{"compound": "trigonal Mg3Zn2CdS3Se3", "space_group": "P31m", "method": "SevenNet-0 (machine-learned potential)", "volume [Å³ per atom]": 24.3}
{"compound": "monoclinic Fe2CoNi3", "space_group": "C2", "method": "GGA-PBE", "volume [Å³ per atom]": 11.2}
{"compound": "orthorhombic PbSnSTe", "space_group": "Pmmn", "method": "PET-MAD-S 1.6 (machine-learned potential)", "volume [Å³ per atom]": 29.8}
{"compound": "rhombohedral InAlO3", "space_group": "R-3c", "method": "GGA-PBEsol", "volume [Å³ per atom]": 10.0}
{"compound": "orthorhombic ordered Hf0.5Ti0.5O2", "space_group": "Pmn21", "method": "GGA-PBEsol", "volume [Å³ per atom]": 18.5}
{"compound": "monoclinic In2Ga3AlAsP5", "space_group": "Cm", "method": "MACE-MPA-0 (machine-learned potential)", "volume [Å³ per atom]": 23.2}
{"compound": "cubic Ti4PdPt3Sn4", "space_group": "P-43m", "method": "PET-OMAD-S (machine-learned potential)", "volume [Å³ per atom]": 19.4}
{"compound": "rhombohedral ordered Ga0.5Al0.5Sb", "space_group": "R3m", "method": "GGA-PBEsol", "volume [Å³ per atom]": 28.8}
{"compound": "K2AgAuO4", "space_group": "P-1", "method": "SevenNet-l3i5+D3(BJ) (machine-learned potential)", "volume [Å³ per atom]": 15.6}
{"compound": "orthorhombic Al3PN2", "space_group": "Cmc21", "method": "PET-OMAD-S (machine-learned potential)", "volume [Å³ per atom]": 13.0}
{"compound": "rhombohedral PbGe4C5", "space_group": "R3m", "method": "GGA-PBEsol", "volume [Å³ per atom]": 13.0}
{"compound": "rhombohedral ordered ZnSe0.5Te0.5", "space_group": "R3m", "method": "GGA-PBEsol", "volume [Å³ per atom]": 25.2}
{"compound": "orthorhombic Cu6SbAsSe8", "space_group": "Amm2", "method": "MACE-MPA-0 (machine-learned potential)", "volume [Å³ per atom]": 22.9}
{"compound": "orthorhombic PtNiSi2", "space_group": "Pmn21", "method": "GGA-PBE", "volume [Å³ per atom]": 13.9}
{"compound": "tetragonal scandium orthoniobate", "space_group": "I-4m2", "method": "MACE-MPA-0 (machine-learned potential)", "volume [Å³ per atom]": 13.7}
{"compound": "cubic elemental iron", "space_group": "Fd-3m", "method": "GGA-PBE", "volume [Å³ per atom]": 12.2, "experimental value": "Fe (Im-3m): volume 11.64 Å³/atom (10 K, diffraction)"}
{"compound": "monoclinic MgInPO5", "space_group": "P21/c", "method": "GGA-PBEsol", "volume [Å³ per atom]": 12.8}
{"compound": "cubic SrTiO3", "space_group": "Pm-3m", "method": "GGA-PBE", "volume [Å³ per atom]": 12.3, "experimental value": "volume 11.85 Å³/atom (diffraction)"}
{"compound": "monoclinic zirconium oxide", "space_group": "P21/c", "method": "rigid-ion Morse (force field)", "volume [Å³ per atom]": 11.8, "experimental value": "volume 11.70 Å³/atom (diffraction)"}
{"compound": "R-phase BFO", "method": "CHGNet 0.3.0 (machine-learned potential)", "remark": "not the ground state", "volume [Å³ per atom]": 12.8, "experimental value": "volume 12.48 Å³/atom (diffraction)"}
{"compound": "rhombohedral Ca2NI", "space_group": "R-3m", "method": "MACE-MPA-0 (machine-learned potential)", "volume [Å³ per atom]": 23.1}
{"compound": "SnSi2CGe2", "space_group": "Imm2", "method": "PET-OMAD-S (machine-learned potential)", "volume [Å³ per atom]": 19.0}
{"compound": "rhombohedral ordered In0.4Ga0.2Al0.4As", "space_group": "R3m", "method": "GGA-PBEsol", "volume [Å³ per atom]": 24.9}
{"compound": "ZrTa5Au2", "space_group": "P-4m2", "method": "EAM (force field)", "volume [Å³ per atom]": 19.5}
{"compound": "monoclinic RbK5Cl6", "space_group": "C2/m", "method": "SevenNet-l3i5 (machine-learned potential)", "volume [Å³ per atom]": 33.5}
{"compound": "orthorhombic indium(II) selenide", "space_group": "Pnnm", "method": "GGA-PBEsol", "volume [Å³ per atom]": 25.5}
{"compound": "monoclinic In2AlPAs2", "space_group": "Cm", "method": "GGA-PBE", "volume [Å³ per atom]": 26.3}
{"compound": "hexagonal Y4As2S3", "space_group": "P-6m2", "method": "r²SCAN", "volume [Å³ per atom]": 25.6}
{"compound": "monoclinic Al2GeSiO7", "space_group": "Cm", "method": "r²SCAN+D3(BJ)-ATM", "volume [Å³ per atom]": 10.4}
{"compound": "rhombohedral ordered In0.6Ga0.4P0.4As0.6", "space_group": "R3m", "method": "MACE-MPA-0+D3(BJ) (machine-learned potential)", "volume [Å³ per atom]": 25.3}
{"compound": "Bi4SnGe3O14", "space_group": "R-3m", "method": "GGA-PBE", "volume [Å³ per atom]": 12.8}
{"compound": "monoclinic ordered MgHfZr0.5Ti0.5O5", "space_group": "Cm", "method": "GGA-PBEsol", "volume [Å³ per atom]": 12.7}